dolomite-type MgSn(BO3)2 by a hybrid's calculation of manganese's light (HSE06 ΔSCF on r2SCAN+U's structure, scaled to measurement) => Mn²⁺ photoluminescence (PL) energy 1.93 eV
Mg3Si4O10F2 [Cc], ion: Mn2+ by a hybrid's calculation of manganese's light (HSE06 ΔSCF on r2SCAN+U's structure, scaled to measurement) => Mn²⁺ photoluminescence (PL) energy 1.79 eV